Simulation summary

Within AM05, CrFe3NiPd [R3m] is found to have a net spin moment of 1.6 μB per atom.

Fe5Li [P4/mmm] was studied in r2SCAN, where its net spin moment equals 2.3 μB per atom.

Ta2Ti2CN3 [P3m1] (on the lattice of Ta2W2CN3) was studied in LDA, where its net spin moment equals 0.0 μB per atom.

Co2SrZr [P4/mmm] was studied in PBEsol, where its net spin moment equals 0.1 μB per atom.

TiCu3 [Pm-3m] was studied in PBEsol+SOC, where its net spin moment equals 0.3 μB per atom.

KMnSe2 [I-4m2] was studied in optB88-vdW, where its net spin moment equals 1.0 μB per atom.

Within vdW-DF2, Br6VZr [P-31m] is found to have a net spin moment of 0.0 μB per atom.

CrRh3 [Pm-3m] was studied in r2SCAN, where its net spin moment equals 0.5 μB per atom.

Within HSE06, Co3Al [Fm-3m] is found to have a net spin moment of 1.3 μB per atom.

CaFeO4 [I41/a] was studied in AM05, where its net spin moment equals 0.0 μB per atom.

Within PBEsol, VPtO4 [I41md] (remark: not the ground state) is found to have a net spin moment of 0.0 μB per atom.

Within r2SCAN, HfVPtS6 [P3m1] is found to have a net spin moment of 0.1 μB per atom.

Within PBEsol, Mn4TaZr [F-43m] (at the lattice parameters of HfZrMn4) is found to have a net spin moment of 0.5 μB per atom.

Within r2SCAN+SOC, C4Cr2SiTa [P3m1] (pressure: 4.5 GPa) is found to have a net spin moment of 0.5 μB per atom.

C2MgMnO6 [R-3] (biaxially strained by -0.5% in the (10-10) plane) was studied in LDA, where its net spin moment equals 0.5 μB per atom.

Experimentally, FePt (P4/mmm) has a net moment of 1.7 μB/atom. Within HSE06, L10 iron platinum is found to have a net spin moment of 1.8 μB per atom.

ordered TiGa0.5Al0.5 [Fm-3m] (at the lattice parameters of Sc2GaAl) was studied in WC, where its net spin moment equals 0.1 μB per atom.

F6FePb [R-3] (at the lattice parameters of FeSnF6) was studied in LDA+U, where its net spin moment equals 0.5 μB per atom.

Within HSE12s, Fe2Ni [C2/m] is found to have a net spin moment of 2.6 μB per atom.

FeIrPtV [Pmmm] was studied in LDA (VWN) (remark: doubtful), where its net spin moment equals 0.3 μB per atom.

FeCo4Mn [P6/mmm] (+2.4% uniaxial strain along [0001], other dimensions held) was studied in PBEsol+SOC (remark: doubtful), where its net spin moment equals 0.7 μB per atom.

SSe2TeV2 [P3m1] was studied in HISS, where its net spin moment equals 0.4 μB per atom.

Within HSE12s, CoIr3 [Pm-3m] (at the lattice parameters of Ir3Rh) is found to have a net spin moment of 0.9 μB per atom.

Within r2SCAN, AgMn2Te4Tl [I-42m] is found to have a net spin moment of 0.0 μB per atom.